Simulation summary

* orthorhombic ordered SrHf<sub>0.5</sub>Ti<sub>0.5</sub>O<sub>3</sub> (Amm2, No. 38), under biaxial strain of -2% in the (001) plane: DFT-PBEsol lattice parameter a 7.762 Å, lattice parameter b 5.581 Å, unit-cell parameter c 5.832 Å, mass per unit volume 6.541 g cm⁻³, average nearest-neighbor distance 2.056 Å, shortest Ti–X distance (X in the first shell) 1.848 Å
* tetragonal AgCo<sub>2</sub>BiO<sub>4</sub> (P4/nmm, No. 129): PBE+U lattice parameter a 7.287 Å, unit-cell parameter c 4.748 Å
* Mn2Cu2GeSb (Pmm2), +2% biaxial strain in the (100) plane: DFT-PBEsol lattice parameter a 3.657 Å, lattice parameter b 3.911 Å, unit-cell parameter c 6.274 Å, mass per unit volume 7.982 g cm⁻³, average nearest-neighbor distance 2.537 Å, shortest Cu–X distance (X in the first shell) 2.513 Å
* RuO4 (C2/c), -1.5% biaxial strain in the (100) plane: r2SCAN+D3(BJ) lattice parameter a 9.181 Å, lattice parameter b 4.243 Å, unit-cell parameter c 8.147 Å, mass per unit volume 3.850 g cm⁻³, average nearest-neighbor distance 1.688 Å, shortest Ru–X distance (X in the first shell) 1.688 Å; vs experimental value: unstrained RuO4 (monoclinic, C2/c): density 3.29 g/cm³ (relative density)
* monoclinic PtPdNi<sub>2</sub>Si<sub>4</sub> (Pm, No. 6): DFT-PBE lattice parameter a 5.418 Å, lattice parameter b 3.475 Å, unit-cell parameter c 5.883 Å, mass per unit volume 7.964 g cm⁻³, average nearest-neighbor distance 2.364 Å, conventional unit-cell parameter β 90.04 deg
* tetragonal SnO: PBE+D3(BJ) lattice parameter a 3.838 Å, unit-cell parameter c 4.747 Å, mass per unit volume 6.400 g cm⁻³, average nearest-neighbor distance 2.243 Å; vs experimental value: a = 3.802, c = 4.836 Å (litharge type (B10), 299 K), density 6.25 g/cm³ (tetragonal, PbO (red) type)
* rhombohedral PbB<sub>2</sub>SiO<sub>6</sub> (R-3, No. 148): DFT-PBE lattice parameter a 4.744 Å, unit-cell parameter c 16.50 Å, mass per unit volume 5.468 g cm⁻³, average nearest-neighbor distance 1.549 Å
* Ni6AuCu2Sn3 (Immm), +2% biaxial strain in the (100) plane: DFT-PBEsol lattice parameter a 3.937 Å, lattice parameter b 6.706 Å, unit-cell parameter c 12.33 Å, mass per unit volume 10.54 g cm⁻³, average nearest-neighbor distance 2.559 Å, shortest Cu–X distance (X in the first shell) 2.556 Å
* rhombohedral Li<sub>2</sub>I<sub>3</sub> (R-3c, No. 167): DFT-PBEsol lattice parameter a 7.411 Å, unit-cell parameter c 18.15 Å, mass per unit volume 4.554 g cm⁻³, average nearest-neighbor distance 2.834 Å
* tetragonal Sr<sub>3</sub>Ru<sub>2</sub>SnO<sub>9</sub> (P4/mmm, No. 123), under biaxial strain of -2% in the (110) plane: DFT-PBE lattice parameter a 4.010 Å, unit-cell parameter c 11.83 Å, mass per unit volume 6.353 g cm⁻³, average nearest-neighbor distance 2.136 Å, shortest Ru–X distance (X in the first shell) 1.922 Å, distance from Ru to its farthest first-shell neighbor 2.005 Å
* C14 Fe<sub>2</sub>W: DFT-PBE (remark: doubtful) lattice parameter a 4.666 Å, unit-cell parameter c 7.779 Å, mass per unit volume 13.38 g cm⁻³, average nearest-neighbor distance 2.445 Å; vs experimental value: a = 4.74, c = 7.726 Å (MgZn2 type, X-ray diffraction)
* tetragonal Sr<sub>2</sub>ZrVO<sub>6</sub> (P4/mmm, No. 123), under biaxial strain of +4.5% in the (001) plane: DFT-PBE lattice parameter a 5.925 Å, unit-cell parameter c 3.963 Å, mass per unit volume 4.935 g cm⁻³, average nearest-neighbor distance 2.178 Å, shortest Sr–X distance (X in the first shell) 2.884 Å, distance from Sr to its farthest first-shell neighbor 2.962 Å
* cubic Pb<sub>2</sub>FeNbO<sub>6</sub> (Fm-3m, No. 225), ferromagnetic order: DFT-PBEsol lattice parameter a 7.791 Å, mass per unit volume 9.259 g cm⁻³, average nearest-neighbor distance 2.085 Å; vs experimental value: PbNb0.5Fe0.5O3 (alloy, rhombohedral perovskite, R3m): density 8.47 g/cm³ (ceramic, 298 K, X-ray density, X-ray diffraction)
* tetragonal ordered Sc<sub>0.8</sub>In<sub>0.2</sub>N (I4/mmm, No. 139): DFT-PBE lattice parameter a 3.218 Å, unit-cell parameter c 22.90 Å, mass per unit volume 5.106 g cm⁻³, average nearest-neighbor distance 2.243 Å, shortest Sc–X distance (X in the first shell) 2.218 Å, distance from Sc to its farthest first-shell neighbor 2.342 Å
* TaMo2C3 (P-6m2), +1.6% uniaxial strain along [0001]: DFT-PBE lattice parameter a 2.951 Å, unit-cell parameter c 17.36 Å, mass per unit volume 10.37 g cm⁻³, average nearest-neighbor distance 2.214 Å, shortest Ta–X distance (X in the first shell) 2.249 Å, distance from Ta to its farthest first-shell neighbor 2.305 Å
* monoclinic ordered MoS<sub>0.25</sub>Se<sub>0.25</sub>Te<sub>1.5</sub> (Pm, No. 6): r2SCAN+D3(BJ) lattice parameter a 5.988 Å, lattice parameter b 3.457 Å, unit-cell parameter c 13.74 Å, mass per unit volume 7.360 g cm⁻³, average nearest-neighbor distance 2.627 Å, conventional unit-cell parameter β 90.01 deg
* monoclinic Pb<sub>6</sub>S<sub>3</sub>Se<sub>2</sub>Te (P2/m, No. 10), uniaxial strain ∥ [100]: -3%: DFT-PBEsol lattice parameter a 7.203 Å, lattice parameter b 4.321 Å, unit-cell parameter c 10.64 Å, mass per unit volume 8.148 g cm⁻³, average nearest-neighbor distance 2.989 Å, shortest S–X distance (X in the first shell) 2.980 Å
* orthorhombic Nb<sub>3</sub>Mo<sub>3</sub>Al<sub>2</sub> (Pmm2, No. 25): DFT-r2SCAN lattice parameter a 5.060 Å, lattice parameter b 5.069 Å, unit-cell parameter c 5.054 Å, mass per unit volume 7.950 g cm⁻³, average nearest-neighbor distance 2.587 Å
* cesium silver indium chloride double perovskite (Fm-3m): DFT-PBEsol lattice parameter a 10.38 Å, mass per unit volume 4.164 g cm⁻³, average nearest-neighbor distance 2.772 Å; vs experimental value: a = 10.481 Å (cubic double perovskite (elpasolite), powder XRD)
* trigonal MnZn<sub>4</sub>S<sub>5</sub> (P3m1, No. 156): DFT-PBE lattice parameter a 3.864 Å, unit-cell parameter c 31.73 Å, mass per unit volume 3.859 g cm⁻³, average nearest-neighbor distance 2.363 Å
* orthorhombic Sr<sub>2</sub>LaFe<sub>4</sub>O<sub>8</sub> (Cmmm, No. 65): PBE+U lattice parameter a 4.064 Å, lattice parameter b 27.36 Å, unit-cell parameter c 3.879 Å
* HfZr2GeO8 (Amm2), at 6 GPa: DFT-r2SCAN lattice parameter a 3.552 Å, lattice parameter b 6.840 Å, unit-cell parameter c 10.49 Å, mass per unit volume 7.316 g cm⁻³, average nearest-neighbor distance 1.953 Å, shortest Zr–X distance (X in the first shell) 1.919 Å
* tetragonal Mn<sub>2</sub>CuAuIn<sub>8</sub> (P422, No. 89), uniaxial strain ∥ [110]: -2%: DFT-PBE lattice parameter a 6.717 Å, unit-cell parameter c 5.646 Å, mass per unit volume 8.405 g cm⁻³, average nearest-neighbor distance 2.821 Å, shortest Mn–X distance (X in the first shell) 2.823 Å, distance from Mn to its farthest first-shell neighbor 2.928 Å
* tetragonal TbTe<sub>2</sub> (P4/nmm, No. 129), under biaxial strain of +2.25% in the (001) plane: DFT-PBEsol lattice parameter a 4.458 Å, unit-cell parameter c 8.772 Å, mass per unit volume 7.890 g cm⁻³, average nearest-neighbor distance 3.143 Å, shortest Te–X distance (X in the first shell) 3.138 Å, distance from Te to its farthest first-shell neighbor 3.286 Å
* orthorhombic EuRu<sub>2</sub>Ga<sub>10</sub> (Cmcm, No. 63): PBE+U lattice parameter a 9.489 Å, lattice parameter b 10.16 Å, unit-cell parameter c 9.330 Å
* chalcopyrite CuGaSe<sub>2</sub>, under biaxial strain of +0.8% in the (001) plane: DFT-PBEsol lattice parameter a 5.620 Å, unit-cell parameter c 10.97 Å, mass per unit volume 5.582 g cm⁻³, average nearest-neighbor distance 2.403 Å, shortest Ga–X distance (X in the first shell) 2.438 Å, distance from Ga to its farthest first-shell neighbor 2.438 Å; vs experimental value: unstrained CuGaSe2 (I-42d): a = 5.614 Å; unstrained CuGaSe2 (chalcopyrite, I-42d): density 5.56 g/cm³
* monoclinic CdSnO<sub>3</sub> (Cm, No. 8): DFT-PBE lattice parameter a 13.55 Å, lattice parameter b 3.339 Å, unit-cell parameter c 6.849 Å, mass per unit volume 6.226 g cm⁻³, average nearest-neighbor distance 2.056 Å, conventional unit-cell parameter β 106.1 deg; vs experimental value: CdSnO3 (perovskite type, Pnma): density 7.615 g/cm³ (X-ray cell volume)
* SnSe2, sheet: DFT-PBE lattice parameter a 3.869 Å, average nearest-neighbor distance 2.745 Å, thickness t measured between outermost atomic centres 3.192 Å, shortest Se–X distance (X in the first shell) 2.745 Å, distance from Se to its farthest first-shell neighbor 2.745 Å
* C15 ScAl<sub>2</sub>, uniaxial strain ∥ [111]: -0.75%: DFT-PBEsol lattice parameter a 7.516 Å, mass per unit volume 3.096 g cm⁻³, average nearest-neighbor distance 2.800 Å, shortest Sc–X distance (X in the first shell) 3.102 Å, distance from Sc to its farthest first-shell neighbor 3.260 Å, mean ε<sub>trans</sub> 0.155 %; vs experimental value: unstrained ScAl2 (Fd-3m): a = 7.58 Å (powder XRD), density 3.017 g/cm³ (X-ray density)
* rhombohedral NaAuBr<sub>2</sub> (R-3m, No. 166): DFT-r2SCAN lattice parameter a 4.237 Å, unit-cell parameter c 19.43 Å, mass per unit volume 6.262 g cm⁻³, average nearest-neighbor distance 2.916 Å
* monoclinic ordered Hf<sub>0.5</sub>Ti<sub>0.5</sub>NbC<sub>2</sub> (C2/m, No. 12), under biaxial strain of -1.2% in the (001) plane: DFT-PBEsol lattice parameter a 10.33 Å, lattice parameter b 3.110 Å, unit-cell parameter c 5.484 Å, mass per unit volume 8.813 g cm⁻³, average nearest-neighbor distance 2.190 Å, shortest Hf–X distance (X in the first shell) 2.235 Å
* Ti3CN2 (P21/m): DFT-PBE lattice parameter a 5.242 Å, lattice parameter b 3.021 Å, unit-cell parameter c 7.403 Å, mass per unit volume 5.202 g cm⁻³, average nearest-neighbor distance 2.122 Å, conventional unit-cell parameter β 90.00 deg